First-principles data

Calculations on the (100) InLaOSe$_{2}$ surface (P4/nmm) (film 6.1 angstroms in thickness) with DFT-PBEsol yield an electron affinity χ of 3.50 eV.

With HISS, we obtain for the (11$\bar{2}$0) surface of ZnO (zinc(II) oxide) (R3m) (film 4.8 angstroms in thickness) an electron affinity χ of 3.38 eV. In the lab, ZnO (P63mc) shows an electron affinity of 4.38 eV ((11-20) face).

Calculations on a 2D form of InSiTe$_{3}$ (P$\bar{3}$1m) (1 layer thick) with DFT (LDA) yield an electron affinity χ of 4.65 eV.

Calculations on the (11-20) surface of Sr2Au2PAs (P-6m2) (4.4 Å film) with sX-LDA yield an electron affinity χ of 2.99 eV.